[DFT (PBEsol)] ordered In0.5Al0.5N (P3m1) (remark: doubtful): static dielectric constant = 11.0
[DFT-LDA] monoclinic NiP2, -0.8% biaxial strain in the (100) plane (remark: doubtful: the gap is so narrow that the bands may be inverted): hole mass (harmonic mean over directions) = 0.102 m_e
[PET-OMAD-S (machine-learned potential)] Cs2SnBrI5 (I4mm): volume = 41.7 Å³/atom
[DFT (PBE)] ordered Ba0.5Sr0.5Ti0.5Zr0.5O3 (F-43m), -2.4% biaxial strain in the (001) plane (remark: doubtful): hole mass (harmonic mean over directions) = 1.207 m_e
[GW (G₀W₀@PBE)] ordered Sc0.5In0.5N (P4/mmm): computed smallest direct gap = 1.166 eV
[HSE06 hybrid DFT] ZnGa2Se4, isolated sheet, on the lattice of ZnGa2S4: computed smallest direct gap = 1.887 eV
[DFT (PBEsol)] Cs4Cr2S5 (Cm): largest spin moment on one atom = 2.389 μB
[bond-order (force field)] zinc-blende GaAs (F-43m), -1% biaxial strain in the (001) plane (remark: without LO-TO splitting): highest zone-center phonon frequency = 310 cm-1; vs observed: unstrained GaAs (F-43m): highest zone-centre phonon 269 cm⁻¹ (far-infrared ellipsometry)
[DFT (PBE)] PdIn2Cu3Sn2 (Pm), on the lattice of PdAg2Cu3Sn2: computed band gap = 0.00 eV
[DFT (PBE)] Ti3PtSi4 (Pm): lattice constant a = 4.955 Å, lattice constant b = 3.731 Å, lattice constant c = 6.461 Å, density = 6.271 g/cm³, mean distance to the nearest neighbour = 2.480 Å, β of the conventional cell = 91.18 °
[DFT (PBEsol)] GaBN2 (R3m): static dielectric constant = 10.9
[DFT (PBEsol)] ordered PbGe0.75Sn0.25 (Pmm2): density of states within about 0.2 eV of the Fermi level = 0.200 states/eV per atom
[DFT (PBEsol)] rock-salt LiCl (Fm-3m): computed band gap = 6.25 eV; vs observed: band gap 9.5 eV (approximate, exciton absorption not clearly separated, optical absorption)
[HSE06@PBE] w-BN (P6_3mc), +0.5% uniaxial strain along [0001]: computed band gap = 6.57 eV; vs observed: unstrained BN (hexagonal, P63/mmc): band gap 5.95 eV (single crystal, direct, estimated from experiment)
[WC] NaAgCl2 (P4/mmm) (remark: doubtful: it includes the strain energy of another functional's geometry): formation energy = -1.12 eV/atom
[PET-OMat-S (machine-learned potential)] CsYZn8 (C2/m): volume = 24.8 Å³/atom